Computed values

When Rb2MnPtF6 in I4/mmm is calculated with r2SCAN, the net spin moment is 0.00 μB per atom.
We ran r2SCAN on MgThS3 in Pnma and found that its computed min. direct gap is 2.60 eV.
We ran r2SCAN on LiCuF6 in R-3 and found that its E_form is -1.55 eV atom⁻¹.
When NdMnReO6 in Pna2_1 is calculated with r2SCAN+U, the atomic volume is 12.5 Å^3/atom.
When anti-Ruddlesden-Popper Ca4Sb2O in I4/mmm is calculated with HSE06, the computed min. direct gap is 1.86 eV.
We ran LDA against the same mixture on ScMgIn in P3m1 (compare: mixture) and found that its E(compound) − E(competing-phase mixture) in DFT-LDA is 38 meV atom⁻¹.
We ran PBE on CaLaMn2Ge2 in P4mm and found that its atomic volume is 21.7 Å^3/atom.
When KNa3WO5 in C2/m is calculated with PBE, the net spin moment is 0.00 μB per atom.
We ran r2SCAN on the (101) facet of MgCu2Si2 in I4/mmm (terminated at a different atomic plane) and found that its surface energy is 1.16 J/m2.
When wurtz-stannite Cu2CdSiS4 is calculated with r2SCAN, the atomic volume is 19.1 Å^3/atom. Experiment gives Cu2CdSiS4 (Pmn21) a volume of 19.24 Å³/atom (diffraction).
We ran r2SCAN on SiB2P2 in I-4 and found that its E_form is -0.28 eV atom⁻¹.
We ran PBE on CaLaIr7 in R-3m and found that its computed band gap is 0.00 eV.